DFT results

Calculations on Hf4Fe4Cu2Rh2AlIn3 [Fmm2] with PET-OMat-S (machine-learned potential) (remark: not the ground state) yield a lowest Γ-point phonon frequency excluding acoustic modes (imaginary reported as negative) of 92.21 cm⁻¹.
Calculations on diiron nitride [P-31m, trigonal] with DFT (LDA) yield an average DOS within approximately ±0.2 eV of the Fermi level of 1.119 states/eV per atom, a spin polarisation near the Fermi level of -45.04 % and a maximum site-projected spin moment of 1.173 μ_B. Experiment gives Fe2N (Pbcn) an ordered moment of 0.06 μB (for Fe, average moment per Fe).
Calculations on RuCu2Al3 [P-3m1] with mBEEF yield an average DOS within approximately ±0.2 eV of the Fermi level of 0.297 states/eV per atom.
Calculations on RbKP6 [P4/mcc, tetragonal] with DFT-r2SCAN yield a CBM effective mass of 0.53 m0.
With r2SCAN+D4, we obtain for C4H6N4O3Se2 [P-1] (remark: doubtful) a m_h* (harmonic average over directions) of 6.091 m0.
With SCAN, we obtain for CaCdOS [P63mc, hexagonal] (+1.5% uniaxial strain along [0001]) a m_h* (harmonic average over directions) of 0.557 m0.
With DFT-PBEsol, we obtain for TaRhCoPt [Pmmm, orthorhombic] a longest Ta–X distance (X = first-shell neighbor) of 2.717 Å.
Calculations on B2PN [Amm2, orthorhombic] with DFT-r2SCAN yield a CBM effective mass of 0.41 m0.
Calculations on Ag8Sn [I4/mmm, tetragonal] with GFN1-xTB (tight binding) yield a volume per atom of 18.3 Å^3/atom.
Calculations on BaPdS2 [Cmcm, orthorhombic] (-3% biaxial strain in the (001) plane) with TASK (remark: doubtful) yield a CBM effective mass of 0.72 m0.
Calculations on K2CdSnBr6 [R3] with HLE16 yield an orientationally averaged electronic relative permittivity ε_r,∞ of 3.245 and a n_avg (long-wavelength limit, mean over directions) of 1.801.
Calculations on Nb4CrOsB4 [P4/m, tetragonal] with DFT (LDA) yield an average DOS within approximately ±0.2 eV of the Fermi level of 0.483 states/eV per atom.